Q: What does GGA-PBEsol give for a 2D slab of GeSb2STe3 (ε = +1.6% along the shortest lattice translation, zero transverse strain) (remark: doubtful: the gap is so narrow that the bands may be crossed or inverted)?
A: The theoretical energy gap is 0.09 eV.

Q: What does r²SCAN+D3(BJ)-ATM give for HfZrTi2O8 in Cm?
A: The theoretical energy gap is 3.81 eV.

Q: What does LDA give for GeSSe in #156 (+2% uniaxial strain parallel to [11-20])?
A: The theoretical energy gap is 0.00 eV.

Q: What does GGA-PBEsol give for Hf2Zr2AuCu in C2/m (-3% biaxial strain in the (010) plane)?
A: The theoretical energy gap is 0.00 eV.

Task: estimate the HSE result for Janus PtSSe in #156.
Answer: theoretical energy gap 0.00 eV

In the lab, HfO2 (amorphous) at ambient pressure shows a band gap of 5.7 eV (electron energy loss spectroscopy).
Task: estimate the HSE06@PBE result for c-HfO2 (pressurized to 6 GPa).
Answer: theoretical energy gap 5.56 eV

In the lab, unstrained TiLaO3 (Pnma) shows a band gap of 0.2 eV (300 K, optical conductivity).
Q: What does WC give for orthorhombic TiLaO3 in #62 ((001) in-plane biaxial strain of +1.5%, no out-of-plane cell relaxation)?
A: The theoretical energy gap is 0.00 eV.

Q: What does r²SCAN+rVV10 give for V2CdO6 in #225 (pressurized to 15 GPa)?
A: The theoretical energy gap is 0.28 eV.

Task: estimate the PBEsol0 result for In2ScYN4 in #166 (under uniaxial strain of -4.5% in the [11-20] direction, other dimensions fixed).
Answer: theoretical energy gap 3.27 eV

Task: estimate the vdW-DF-C09 result for PbSi2CGe2 in #156 (ε_biax = +1.6% in the (0001) plane).
Answer: theoretical energy gap 0.00 eV

Q: What does GGA-PBEsol give for WBa3O6 in #148 (ε_biax = -0.8% in the (0001) plane)?
A: The theoretical energy gap is 3.06 eV.

In the lab, unstrained BN (P-6m2) shows an optical gap of 6.04 eV (deep-UV cryogenic micro-photoluminescence of the exciton).
Task: estimate the GW (G₀W₀@PBE) result for BN in #187 (ε_biax = +2% in the (0001) plane).
Answer: theoretical energy gap 5.81 eV